LaPtSi₂ [Cmcm, #63], neutral lanthanum-site vacancy, 32-atom cell, from the pure elements / SG4 (remark: doubtful: it includes the strain energy of another functional's geometry) / energy of formation: 5.40 eV
Ca6Mg2N [Fm-3m], neutral Ca vacancy, 36-atom cell / DFT-r2SCAN / average outward movement of the atoms coordinating the defect site: 0.227 Å / maximum host-atom displacement: 0.227 Å
GaAl₂PSb₂ [Imm2, #44], (100)-oriented surface, 4.2 Å film / N12-SX / calculated minimum direct energy gap: 2.434 eV
GaNbO₄ [C2/m, #12] / DFT-HSE06 / atomic volume: 12.4 Å³ per atom [expt.: GaNbO4 (C2): volume = 12.59 Å³/atom (diffraction)]
SrFeSn3 [Fmm2] / BEEF-vdW / net magnetization: 0.31 μB/atom
In₃Al₄P₆As [Cm, #8] / LC-ωPBE+SOC / calculated maximum gap around the Fermi energy: 6.334 eV / calculated E_LUMO − E_HOMO: 6.334 eV
TaPtSe₂Te₂ [Pm, #6], two-dimensional (2D) nanosheet, 2 layers / r2SCAN+D3(BJ) (remark: doubtful) / work function φ: 4.53 eV
NbSn2 [Fddd] / DFT-HSE06 / density of electronic states g(E) within roughly 0.4 eV on either side of the Fermi level: 0.410 states/eV per atom
NdN [Fm-3m] / HSEsol / net magnetization: 1.50 μB/atom [expt.: saturation moment per atom = 1.55 μB (NaCl type, 0 K)]
CrNiP [P6̄2m, #189], neutral phosphorus-site vacancy (9-fold site), 27-atom cell, from the pure elements / MACE-MPA-0 (machine-learned potential) / energy of formation: 2.56 eV
Ta₁₁W [Cmmm, #65] / DFT-r2SCAN / atomic volume: 17.8 Å³ per atom
TlCrOsO₆ [P312, #149] / DFT-PBEsol / GH: 27.95 GPa / Young's modulus (Voigt–Reuss–Hill average): 69.82 GPa / elastic stiffness coefficient c11: 168.3 GPa / elastic stiffness coefficient c12: 76.53 GPa / elastic stiffness coefficient c13: 17.87 GPa / elastic stiffness coefficient c33: 28.11 GPa
BaNb₂O₆ [Pbam, #55], lead-on-niobium substitution, 25% Pb / DD-RSH-CAM / largest single-site spin moment (m_max): 0.513 Bohr magnetons
Mg₂CdSe₂Te [Cmc2₁, #36] / DFT-PBEsol / bulk modulus K: 45 GPa
NiCu₂Sn₄ [C2/m, #12], (001)-oriented surface, 10.3 Å film / DFT-HSE06 / work function φ: 4.34 eV
La₂Zn₂In [P4/mbm, #127] / PET-OMAD-S (machine-learned potential) / bulk modulus K: 58 GPa
La₄Pd₃PtGe₄N₄ [I4̄2m, #121] / PET-OMat-S (machine-learned potential) / GH: 43.22 GPa / Young's modulus (Voigt–Reuss–Hill average): 115.6 GPa / maximum zone-centre vibrational frequency of the computational cell: 599.5 1/cm / energy of mixing ΔE_mix (reference states: LaPdGeN and LaPtGeN, both in space group P4/nmm): -3.161 meV/atom / νH: 0.337 / polycrystalline P-wave velocity: 4.614 km s⁻¹
CoCu₇ [P2₁/m, #11] / MACE-MPA-0 (machine-learned potential) / lowest ω_opt(Γ) (< 0 if imaginary): 40.91 1/cm
WMo₈ [I4/mmm, #139], neutral tungsten-on-molybdenum antisite (next to 6 Mo and 2 W), 27-atom cell, W-rich / DFT (LDA) (remark: doubtful: it includes the strain energy of another functional's geometry) / energy of formation: 0.00 eV
Sc₃Zn₄SnSi [P6̄, #174] / MACE-MPA-0 (machine-learned potential) / polycrystalline shear wave velocity: 2.919 km s⁻¹ / Debye temperature ΘD from the average sound velocity: 367.9 K
CoPt3Cu4 [P-1] / EAM (force field) / atomic volume: 12.4 Å³ per atom
SrGeN₂ [I4̄2d, #122], neutral germanium-on-strontium antisite, 32-atom cell / mBJ / calculated maximum gap around the Fermi energy: 2.251 eV / calculated E_LUMO − E_HOMO: 2.251 eV
FeNi₅ [Cmmm, #65], (010)-oriented surface, 5.2 Å film / DFT-HSE06 (remark: doubtful) / work function φ: 4.16 eV
CuIrGeS₄ [Imma, #74], neutral germanium-site vacancy, 28-atom cell, from the pure elements / MACE-MPA-0 (machine-learned potential) / energy of formation: 2.48 eV